Calculated properties

We ran LAK on LaOs2 (space group P63/mmc) and found that its unit-cell edge length a is 5.439 Å and its c-axis lattice parameter is 9.379 Å. When it is measured, a = 5.419, c = 9.083 Å (MgZn2 type (C14)).
When α-Bi2Mo3O12 is calculated with rVV10 (remark: it relaxed far from the starting structure), the unit-cell edge length a is 7.592 Å, the unit-cell parameter b is 11.816 Å, the c-axis lattice parameter is 11.917 Å and the ∠(a, c) is 109.28 °.
When LuFe2O4 (space group R-3m) is calculated with PBE (remark: in its own antiferromagnetic order), the magnetic moment per atom is 0.00 Bohr magnetons per atom. Measurements on LuFe2O4 (R-3m) find a saturation moment per atom of 0.4143 μB (charge-ordered layered rhombohedral-derived, magnetisation).
We ran vdW-DF2 on ZrW2O8 (space group P213) and found that its unit-cell edge length a is 9.386 Å. As measured, ZrW2O8 (P213) has a = 9.18 Å (cubic, 2 K, high-resolution powder diffraction).
When rhombohedral CsGeCl3 (space group R3m) is calculated with vdW-DF3-opt2, the formation energy is -1.55 eV per atom.
We ran HSE06+D3 on KYbSiS4 (space group P21) and found that its V/N is 22.8 A^3/atom. As measured, it has a volume of 24.10 Å³/atom (298 K, diffraction).
We ran B3LYP on Pd3P2S8 (space group P-3m1) and found that its calculated energy gap is 3.03 eV. In the lab, Pd3P2S8 (P-3m1) shows a band gap of 2.12 eV.
We ran revPBE+D3 on Mg2Si (space group Fm-3m) and found that its low-frequency dielectric constant is 20.3. In the lab, it shows a static permittivity of 18.8.